Calculated properties

WC-type TaN; DFT-r2SCAN; shear modulus 258 GPa; Young's modulus 624 GPa; vs experimental value: TaN (hexagonal): Young's modulus = 590 GPa
Ge3As2Se6 in R-3m; DFT-HSE06; calculated band gap 0.53 eV
delta-K3AlF6; DFT-r2SCAN; density 2.75 g/cm³; energy above competing phases 18 meV/atom; cohesive energy 4.56 eV/atom
Li3Mg5GeSb3 in R3m, (11-20)-oriented surface; DFT-r2SCAN; surface energy 0.63 J/m²
Ca3Ga(BO3)3 in R-3; DFT-HSE06; calculated least direct gap 6.59 eV; calculated band gap with spin-orbit coupling 6.56 eV
Cu2TcI6 in P21/c, (021) surface; DFT-r2SCAN; surface energy 0.04 J/m²
Tb11Au4In9 in Cmmm; DFT-r2SCAN; density 9.79 g/cm³; energy above competing phases -2 meV/atom; states at Fermi level 0.56 per eV per atom
Sc2WC2 in C2/c; DFT-r2SCAN; volume 14.0 Å³ per atom
InSbTe3 in R3m; r2SCAN+rVV10; formation energy -0.26 eV per atom
CsLiSO3·2H2O in Cm; DFT-r2SCAN; density 2.79 g/cm³; energy above competing phases 45 meV/atom; cohesive energy 3.87 eV/atom
MgHgSn2P4 in I-4; DFT-r2SCAN; shear modulus 31 GPa; Young's modulus 79 GPa
Be3(PO4)2·2H2O in C2/c; the RPA on the volume (on r2SCAN's orbitals); volume by the RPA 9.08 Å³ per atom; vs experimental value: volume = 9.15 Å³/atom (diffraction)
ZrTaN in P4/nmm; DFT-r2SCAN; volume 14.5 Å³ per atom
Nb2TcOs in Fm-3m; revTPSS; volume 15.8 Å³ per atom
TmCoI in P-3m1; r2SCAN+rVV10 (remark: 4f levels left out); calculated band gap 0.00 eV
Ni9O10 in P-1; DFT-r2SCAN; formation energy -1.13 eV per atom
ZrVI6 in P-31m; r2SCAN+D4; bulk modulus 11 GPa
CdBe2Se3 in Cc; derived from G0W0@HSE06; widening of HSE06's gap by G0W0 0.65 eV
TiO(SO4) in C2/c, (111)-oriented surface; DFT-r2SCAN (remark: perhaps lowered by a distortion); surface energy 0.65 J/m²
CoGa2 in P4/mmm; r2SCAN+rVV10; formation energy -0.20 eV per atom
Ti6ZnSn in P-6m2; DFT-r2SCAN; shear modulus 43 GPa; Young's modulus 115 GPa
Rb6Au2Se in R-3m; DFT-HSE06; calculated band gap 0.00 eV
Ca2(O2)F2 in Cmce; DFT-r2SCAN; shear modulus 33 GPa; Young's modulus 89 GPa
InTeSe in P21/c; G0W0 with the Wannier-Mott model (from r2SCAN); energy of the lowest direct exciton by G0W0 and the Bethe-Salpeter equation 1.46 eV
Ti6Al2N in I4/mmm; PBEsol+DMFT at 600 K with a fixed double counting, paramagnetic; paramagnet's gap by DMFT 0.0 eV; mass enhancement by DMFT 1.26; electronic heat capacity coefficient γ by DMFT, per formula unit 32.9 mJ/(mol K²); largest instantaneous local moment along one axis by DMFT 1.64 μB; paramagnet's largest lasting local moment along one axis by DMFT 0.23 μB
Ni2RhP in I-4; DFT-r2SCAN; volume 11.7 Å³ per atom
CaAg2S2 in P-3m1; DFT-r2SCAN; bulk modulus 66 GPa
Y3AlO6 in Cmc21; the RPA on the volume (on r2SCAN's orbitals); volume by the RPA 12.98 Å³ per atom
PtSi3P2 in P1; DFT-HSE06; calculated least direct gap 1.74 eV; density 5.57 g/cm³; energy above competing phases -69 meV/atom
BaSnS3 in Pnma; HSE06, with r2SCAN's spin-orbit correction; calculated band gap in the cell 1.73 eV
PrMn4Al8 in I4/mmm; PBEsol+DMFT at 600 K with a fixed double counting (remark: 4f levels left out; 4f moments left out); magnetic ions' share of the states at the poorer edge of the gap by DMFT, taken as 0 if there is no gap or a wide band sets it 0.00 %; mean lasting moment of the Mn atoms by DMFT 2.16 μB
Cs2AgAlF6 in Fm-3m; DFT-r2SCAN; volume 16.4 Å³ per atom